[rSCAN] rhombohedral ordered LiTa0.5Nb0.5O3 (#146), 7.5 GPa: calculated electronic band gap = 4.46 eV
[DFT-r2SCAN] rhombohedral In2AlScO6 (#146), (10-10) biaxial strain, ε = +2.4%: ΔE vs. the undeformed cell = 11.71 meV/atom, average in-plane stress (tensile positive) = 7.104 GPa
[DFT-r2SCAN] Ge2Sb2S5 (Cm): calculated electronic band gap = 0.52 eV
[MACE-MPA-0 (machine-learned potential)] α-quartz-type boron orthophosphate: volume per atom = 10.0 Å³ per atom; vs measured: volume = 9.48 Å³/atom (diffraction)